Computed values

crystal  space group  case  method  remark  volume [Å³/atom]  lab value
AlTlH4  I4/mcm  -  r²SCAN  -  11.8  -
Al6Co2Ir  P4/mmm  P = 4 GPa  PET-OMat-S (machine-learned potential)  -  15.3  -
RuTaO4  P2_1/c  uniaxial strain ∥ [001]: +1.2%  GGA-PBEsol  -  10.1  -
ordered Cd0.5Zn0.5O  P3m1  (0001) biaxial strain, ε = +1%  MACE-MPA-0+D3(BJ) (machine-learned potential)  -  14.4  -
ZnHgSiSe2S2  P-4  (110) biaxial strain, ε = -1.5%  MACE-MPA-0 (machine-learned potential)  -  24.1  -
SnPbCsI5  Fmmm  uniaxial strain ∥ [010]: +0.5%  PET-OMAD-S (machine-learned potential)  -  39.1  -
Nb3TaAs2P2  Cm  (001) biaxial strain, ε = +0.5%  GGA-PBEsol  -  16.4  -
InScSiGeO7  P1  (001) biaxial strain, ε = +1.2%  GGA-PBEsol  -  12.4  -
trigonal tellurium  -  uniaxial strain ∥ [11-20]: +0.8%  PET-OMat-S (machine-learned potential)  doubtful: it relaxed to a cell whose proportions differ from the given one's by over 8%  35.3  unstrained Te (P3121): volume 33.99 Å³/atom (diffraction)
Mo2CoNiSi8  P2/m  at 8 GPa  GGA-PBE  -  13.8  -
zinc-blende ZnS  F-43m  -  GGA-PBE  -  20.2  volume 19.09 Å³/atom (diffraction)
MoHfO4F2  Pmmm  P = 2 GPa  GGA-PBE  doubtful  15.6  -
CuPtMnCo2Al5  Pm  -  PET-OMat-S (machine-learned potential)  -  12.8  -
Si2C3  R3m  -  Tersoff (force field)  doubtful: it relaxed to a cell whose proportions differ from the given one's by over 8%  10.0  -
B2 CoAl  Pm-3m  -  GGA-PBEsol  -  11.2  -
Cd2SSe  P-4m2  +2% uniaxial strain along [100]  PBEsol+D3  -  26.2  -